Calculated properties

Task: estimate the HSE06 result for sodalite-type Sr4Al6O12Te.
Answer: mean atomic volume 18 A^3/atom

Task: estimate the PET-MAD-S 1.6 (machine-learned potential) result for Hg3SSe2 (P3m1) (under uniaxial strain of -1.6% in the [11-20] direction).
Answer: mean atomic volume 28 A^3/atom

Q: What does vdW-DF2 give for BC8 Si?
A: The mean atomic volume is 20 A^3/atom.
In experiments on it, the volume is 18.26 Å³/atom (diffraction).

Q: What does LDA give for BaNi3 (R-3m) (under uniaxial strain of +2% in the [0001] direction)?
A: The mean atomic volume is 18 A^3/atom.